Crystal  Space group  System  experiment  Theory  Bulk elastic modulus [GPa]
BaSrNiO₃  Imm2  -  -  CHGNet 0.3.0 (machine-learned potential)  74
gallium mononitride  -  -  bulk modulus 195 GPa (wurtzite)  PET-MAD-S 1.6 (machine-learned potential)  189
Zr₂TiNiSi₄  Pm  -  -  MACE-MPA-0 (machine-learned potential)  129
SnTe2  P63mc  -  -  DFT (LDA)  49
BaAgBi  P6₃/mmc  -  -  WC  42
KMnSb  P4/nmm  -  -  DFT-PBEsol  27
Sn₂GeSi₅  Cm  -  -  GFN1-xTB (tight binding)  53
HfZn₃  Pm-3m  -  -  PET-OMAD-S (machine-learned potential)  75
wurtzite InAs  P63mc  -  InAs (4-coordinated, F-43m): bulk modulus 59.2 GPa  PW91  48
Hf₄Al₂CN  P-3m1  -  -  PET-OMat-S (machine-learned potential)  142
Ag₂CdTl  Pmm2  -  -  PET-MAD-S 1.6 (machine-learned potential)  53
InGaTe₂  P-6m2  -  -  PBE+D3(BJ)  25
LaY₄N₅  R-3m  -  -  PET-MAD-S 1.6 (machine-learned potential)  145
vacancy-ordered double perovskite cesium hexachlorotungstate(IV)  -  -  -  PET-MAD-S 1.6 (machine-learned potential)  13
Hf2N2S  P63/mmc  -  -  SevenNet-l3i5 (machine-learned potential)  166
lanthanum orthoniobate  P2/c  on the lattice of YNbO4  LaNbO4 (C2/c): bulk modulus 111 GPa (high-pressure study to 3.3 GPa)  DFT-PBEsol  222
MgHgZnTe3  Cm  -  -  MACE-MPA-0+D3(BJ) (machine-learned potential)  44
Al5InSb4As2  Cm  -  -  PET-OMat-S (machine-learned potential)  51
wurtzite zinc monoselenide  -  -  ZnSe (zincblende, F-43m): bulk modulus 62.4 GPa  MACE-MPA-0 (machine-learned potential)  59
spinel ZnSc₂O₄  -  -  -  rigid-ion Morse (force field)  168
CrVO₃  R-3  -  -  MACE-MPA-0 (machine-learned potential)  212
WMoSe₄  P-6m2  -  -  rVV10  51
Zr2HfN3  P-3m1  on the lattice of Zr2TiN3  -  DFT-PBEsol  353
MnFePtNi  Pmmm  -  -  MACE-MPA-0 (machine-learned potential)  183